trigonal Na2BaMgPNO8 (space group No. 143) (ε = +3.6% along [11-20], all other strain components zero) was studied in GGA-PBE, where its mean nearest-neighbour distance equals 1.740 angstrom, its shortest N–neighbor distance in the first coordination shell equals 1.319 angstrom and its largest N–ligand distance in the first coordination shell equals 1.456 angstrom.

tetragonal Ba2RuNbO6 (space group No. 123) (+1% axial strain in the [110] direction) was studied in CHGNet 0.3.0 (machine-learned potential), where its strain energy equals 0.587 meV per atom and its tension-positive uniaxial stress equals 1.292 GPa.

Within MACE-MPA-0+D3(BJ) (machine-learned potential), zinc-blende ZnS is found to have a V/N of 19.5 A^3/atom. Experiment gives ZnS (F-43m) a volume of 19.84 Å³/atom (diffraction).

tetragonal Ru2Cu (space group No. 123) (lattice parameters set to Al2Cu values) was studied in GGA-PBE, where its density of states within about 0.2 eV of the Fermi energy equals 1.753 states/eV per atom, its mean Fermi speed equals 3.270 10⁵ m/s and its maximum atom-resolved spin moment equals 0.000 μ_B.

Within PBE+D3(BJ), trigonal NbSSe (space group No. 156) (+2.4% biaxial strain parallel to (0001), zero out-of-plane strain) is found to have a strain energy of 14.02 meV per atom and an average in-plane normal stress (+ tensile, − compressive) of 4.977 GPa.

Within rev-vdW-DF2, Ti3Ta3Al2C4 (space group P-3m1) is found to have a density of states within about 0.4 eV of the Fermi energy of 0.321 states/eV per atom.

Within r²SCAN, AgBi2 (space group P6/mmm) (remark: doubtful: the cell is unstable against strain in DFT) is found to have a single-crystal elastic constant C11 of 50.57 GPa, a single-crystal elastic constant C12 of 93.12 GPa, a single-crystal elastic constant C13 of 21.71 GPa, a single-crystal elastic constant C33 of 124.9 GPa and a single-crystal elastic constant C44 of -5.84 GPa.

tetragonal Hf2TiSiO8 (space group No. 119) ((001) in-plane biaxial strain of -1%) was studied in PET-OMat-S+D3(BJ) (machine-learned potential), where its V/N equals 11.3 A^3/atom.

hexagonal WMoS2Se2 (space group No. 187) was studied in LDA (remark: without LO-TO splitting), where its highest-frequency Γ mode without LO–TO splitting equals 462 cm-1.

rhombohedral Pb2ZrTiO6 (space group No. 160) was studied in GGA-PBEsol, where its ΔE relative to Pmm2 equals -3.18 meV per atom.

Within r²SCAN, a 2D sheet of MnFeP2Se6 is found to have a magnetization M of 0.90 μB/atom.

Within LDA, tetragonal GeSnS4 (space group No. 82) (remark: doubtful: it relaxed to a cell whose proportions differ from the given one's by over 8%) is found to have a directionally averaged hole effective mass (harmonic mean) of 0.466 m₀.

Hf3SnO8 (space group P2/m) was studied in r²SCAN, where its theoretical density equals 8.767 g/cm³, its mean nearest-neighbour distance equals 2.073 angstrom, its unit-cell parameter a equals 4.810 angstrom, its b lattice parameter equals 3.203 angstrom, its cell parameter along the c axis equals 9.616 angstrom and its β angle of the conventional unit cell equals 90.24 °.

DyCo12B6 (space group R-3m) was studied in GGA-PBE, where its unit-cell parameter a equals 9.378 angstrom and its cell parameter along the c axis equals 7.395 angstrom. Measurements on it find a = 9.444 Å (SrNi12B6 type, 298 K).

rhombohedral SrCu4As2 (space group No. 166) ((0001) in-plane biaxial strain of -3%) was studied in r²SCAN, where its unit-cell parameter a equals 4.036 angstrom, its cell parameter along the c axis equals 24.13 angstrom, its theoretical density equals 7.194 g/cm³, its mean nearest-neighbour distance equals 2.513 angstrom, its shortest As–neighbor distance in the first coordination shell equals 2.390 angstrom and its largest As–ligand distance in the first coordination shell equals 3.112 angstrom. Experiment gives unstrained SrCu4As2 (R-3m) a = 4.203, c = 23.452 Å (diffraction).

Within SevenNet-l3i5 (machine-learned potential), orthorhombic SiGe9 (space group No. 44) is found to have a V/N of 23.4 A^3/atom.

monoclinic Mg2C2O3S3 (space group No. 5) was studied in RPBE, where its electron effective mass equals 2.51 m₀.

rhombohedral CuBiAsCl (space group No. 160) was studied in LDA, where its directionally averaged hole effective mass (harmonic mean) equals 0.664 m₀.

Within LDA, orthorhombic TiSiO4 (space group No. 65) is found to have a calculated energy gap of 1.04 eV.

Within LDA, trigonal WTaS3Te (space group No. 156) (remark: doubtful: it includes the strain energy of another functional's geometry) is found to have a ΔH_f of -0.86 eV per atom.

tetragonal BaTiO3 (space group P4mm) (+2% uniaxial strain along [100]) was studied in GGA-PBEsol, where its lowest zone-centre optic mode frequency (negative when imaginary) equals -221.2 cm-1.

Within GGA-PBE, permingeatite (Cu3SbSe4) ((001) in-plane biaxial strain of +2%) is found to have a density of states within about 0.2 eV of the Fermi energy of 0.458 states/eV per atom, a strain energy of 3.085 meV per atom and an average in-plane normal stress (+ tensile, − compressive) of 0.975 GPa.

orthorhombic CsCNS (space group No. 62) ((001) in-plane biaxial strain of -1%) was studied in GGA-PBEsol, where its unit-cell parameter a equals 7.852 angstrom, its b lattice parameter equals 6.169 angstrom, its cell parameter along the c axis equals 8.311 angstrom, its theoretical density equals 3.151 g/cm³, its mean nearest-neighbour distance equals 1.783 angstrom and its shortest Cs–neighbor distance in the first coordination shell equals 3.117 angstrom. Experiment gives CsCNS (Pnma) a = 7.978, b = 6.332, c = 8.332 Å (diffraction, on the paper's own axes). Experiment gives unstrained CsCNS (orthorhombic, Pnma) a density of 2.98 g/cm³.

Within PET-OMat-S (machine-learned potential), orthorhombic VNbO4 (space group No. 65) ((001) in-plane biaxial strain of -0.5%) is found to have a V/N of 11.6 A^3/atom.